Calculated properties

## SnSi5C6 [C2], +2.4% biaxial strain in the (100) plane
HSE06@PBE results
calculated smallest direct gap: 2.273 eV

## WNbCsO6 [Imma], (100)-plane biaxial strain: +3%
r²SCANh results
calculated smallest direct gap: 3.944 eV

## Ti3Lu4O12 [R-3], at the lattice parameters of La4Ti3O12
HSE06 results
calculated smallest direct gap: 3.688 eV

## α-Cs3Sb2Cl9 [P321], (11-20)-plane biaxial strain: -1.5%
BLYP results
calculated smallest direct gap: 2.488 eV
measured: unstrained Cs3Sb2Cl9 (orthorhombic beta phase, Pnma): optical gap 2.98 eV (UV-vis diffuse reflectance)

## WTiO5 [Pmn21], (010)-plane biaxial strain: +0.5%
GGA-PBEsol results
calculated smallest direct gap: 1.392 eV

## GeSi4C5 [Cm], +3% [010] uniaxial strain
GGA-PBE results
calculated smallest direct gap: 1.954 eV

## Li3Sb [Fm-3m], +2.4% biaxial strain in the (111) plane
GW (G0W0@PBEsol) results
calculated smallest direct gap: 2.626 eV
measured: Li3Sb (Fm-3m): smallest direct gap 3.1 eV (film, optical)

## Sn2F3I [Cmcm], +1% [100] uniaxial strain
RPBE results
calculated smallest direct gap: 2.590 eV

## LaMg2Te3F [P-6m2], +2.4% biaxial (0001) strain at constant perpendicular cell length
PBE0@PBE results
calculated smallest direct gap: 3.334 eV

## BC8 C, (110)-plane biaxial strain: -2.4%
PBE0@PBE results
calculated smallest direct gap: 4.096 eV
measured: unstrained C (diamond, Fd-3m): smallest direct gap 7.02 eV (single crystal, 295 K, reflectance)

## Sr2ZrPbO6 [P4/mmm]
HSE06@PBE results
calculated smallest direct gap: 4.081 eV

## NbLaO4 [Cmmm]
mBJ results
calculated smallest direct gap: 3.264 eV
measured: NbLaO4 (C2/c): optical gap 4.35 eV (from a fit that allows for excitons, at an unstated temperature, by diffuse reflectance, on a powder)

## melilite-type MgSr2Si2O7
PBE+D3(BJ) results
calculated smallest direct gap: 4.918 eV

## TaAlO4 [C2/m]
GGA-PBEsol results
calculated smallest direct gap: 4.363 eV

## M'-type TaYO4, input structure: Pc, No. 7
GGA-PBEsol results
calculated smallest direct gap: 4.379 eV
measured: TaYO4 (C2/c): band gap 5.0 eV (transmittance)

## InGaS2 [P-6m2], on the lattice of InGaSe2
HSE06@PBE results
calculated smallest direct gap: 1.196 eV